Computed values

Q: What does PBE0 give for Mg4CdSe5 (Cm)?
A: The computed widest DOS gap near the Fermi level EF is 3.363 eV and the computed E_LUMO − E_HOMO is 3.363 eV.

Task: estimate the SevenNet-l3i5 (machine-learned potential) result for LaScNb2O8 (No. 8).
Answer: B0 79 GPa

Q: What does r²SCAN give for a (100)-oriented surface of Ta3B2 (No. 127) (6.2 Å thick layer)?
A: The density of states N(E) averaged over approximately EF ± 0.2 eV is 0.717 states/eV per atom.

Q: What does GGA-PBEsol give for a (111) film of Ni3Fe (about 8 Å thick, with Pt for the outermost Ni)?
A: The electron work function is 5.48 eV.

Q: What does GGA-PBEsol give for a (010)-oriented surface of SnSiO4 (No. 14) (6.8 Å thick layer)?
A: The ionization potential (IP) is 7.92 eV.

Task: estimate the PBE0@PBE result for a (110)-oriented surface of aluminum nitride (AlN) (No. 225) (5.7 Å thick layer).
Answer: ionization potential (IP) 5.92 eV
In the lab, AlN (P63mc) shows an ionisation energy of 9.5 eV (air-exposed epitaxial film, unchanged after sputter and anneal, synchrotron ARUPS).

Q: What does r²SCAN give for rammelsbergite (nickel diarsenide) (No. 58)?
A: The density of states N(E) averaged over approximately EF ± 0.4 eV is 0.337 states/eV per atom.

Q: What does GGA-PBE give for a neutral O vacancy (site 4 of 5) in a sheet of Nb2O5 (28-atom cell) (remark: doubtful)?
A: The electron work function is 4.78 eV.

Task: estimate the GGA-PBE result for tetratin triphosphide (Sn4P3) (No. 166).
Answer: unit-cell edge length a 4.010 Å, length of lattice vector c 36.03 Å, mass density 5.637 g/cm3, average nearest-neighbor distance 2.733 Å and shortest interatomic contact 2.686 Å
When Sn4P3 (R-3m) is measured, a = 3.968, c = 35.33 Å (hR7) and the density is 5.87 g/cm³ (As3Sn4 type, X-ray diffraction).

Q: What does GGA-PBE give for a (010)-oriented surface of B2NAs (No. 8) (8.4 Å thick layer)?
A: The surface energy σ is -0.49 J/m².

Task: estimate the PET-MAD-S 1.6 (machine-learned potential) result for TiNbSi4 (F222).
Answer: volume 14.2 Å3/atom

Task: estimate the GGA-PBEsol result for YSc3AlInN6 (No. 25).
Answer: hole effective mass (harmonic mean over directions) 0.441 mₑ

Q: What does r²SCAN give for a (100)-oriented surface of AuGa (No. 62) (15.5 Å thick layer)?
A: The electron work function is 4.46 eV.

Q: What does GGA-PBEsol give for a neutral V_N center (next to 1 Ga and 3 In) in InGa2N3 (No. 186) (relative to the pure elements, supercell of 36 atoms)?
A: The E_form is 1.53 eV.

Task: estimate the r²SCAN result for a (001)-oriented surface of C54-titanium disilicide (8.5 Å thick layer).
Answer: electron work function 3.69 eV
Experiment gives TiSi2 (Fddd) a work function of 3.95 eV.

Q: What does vdW-DF-C09 give for the (0001) surface of hcp Ag (P63/mmc) (7.1 Å film)?
A: The electron work function is 4.64 eV.
As measured, Ag (phase not stated) has a work function of 4.3 eV (average of many determinations).

Q: What does GGA-PBEsol give for an Al_Zn center (site 1 of 3) in CdZn3O4 (No. 6) (sublattice concentration 1/12)?
A: The unit-cell edge length a is 5.398 Å, the b is 3.278 Å, the length of lattice vector c is 5.758 Å, the mean dopant–neighbour distance over the 4 closest atoms is 1.806 Å and the relative change in volume per atom is -0.317 %.

Task: estimate the GGA-PBEsol result for Zn2SSe (No. 156) (with +3% equibiaxial strain applied parallel to (0001)).
Answer: unit-cell edge length a 3.997 Å and length of lattice vector c 6.265 Å

Q: What does GGA-PBE give for ScIn3Ga2Al2O12 (No. 146)?
A: The E_f is -2.19 eV atom⁻¹.

Task: estimate the PET-OMAD-S+D3(BJ) (machine-learned potential) result for a P_C center in K2PtC2 (No. 164) (sublattice concentration 1/12).
Answer: substitution energy E_sub 0.67 eV

Q: What does PET-OMAD-S (machine-learned potential) give for the (111) surface of LaB6 (Pm-3m) (9.5 Å film)?
A: The surface energy σ is 1.48 J/m².

Q: What does PBEsol+D3 give for a neutral Si_Ge center (site 1 of 2) in Si2CGe (No. 160) (relative to the pure elements, supercell of 32 atoms) (remark: doubtful: it includes the strain energy of another functional's geometry)?
A: The E_form is -0.29 eV.

Task: estimate the HSE result for a 2D form of antimony(III) telluride (Sb2Te3).
Answer: computed widest DOS gap near the Fermi level EF 0.998 eV and computed E_LUMO − E_HOMO 0.998 eV

Q: What does SevenNet-0 (machine-learned potential) give for Al8P7Sb (No. 8)?
A: The volume is 21.7 Å3/atom.

Q: What does PET-OMat-S (machine-learned potential) give for Li3N (P6/mmm)?
A: The volume is 11.1 Å3/atom.
Measurements on Li3N (P6/mmm) find a volume of 11.36 Å³/atom (diffraction).

Q: What does LDA give for In2SeS (No. 160)?
A: The computed Eg (direct) is 0.295 eV.

Q: What does PET-MAD-S 1.6 (machine-learned potential) give for CaMg3F8 (Pm-3m)?
A: The volume is 10.8 Å3/atom.

Q: What does PBE+D3 give for a sheet of Sb4Se3S3 (remark: doubtful)?
A: The ionization potential (IP) is 6.05 eV.

Task: estimate the MEAM (force field) result for a neutral V_Ti center in hexagonal close-packed titanium (relative to the pure elements, supercell of 36 atoms).
Answer: E_form 1.49 eV
Experimentally, Ti (P63/mmc) has a vacancy formation energy of 1.27 eV.

Task: estimate the PBE+D3(BJ) result for Br substituting for Se in InGaSeTe (R3m) (14.3% Br) (remark: doubtful).
Answer: length of lattice vector c 24.73 Å

Q: What does LAK give for an I_Se center (site 2 of 3) in a sheet of W2Mo2S5Se3 (16.7% I doping) (remark: doubtful)?
A: The ionization potential (IP) is 4.28 eV.

Q: What does r²SCAN+D3(BJ) give for a (11-20)-oriented surface of AgInSn (No. 156) (3.5 Å thick layer)?
A: The electron work function is 4.45 eV.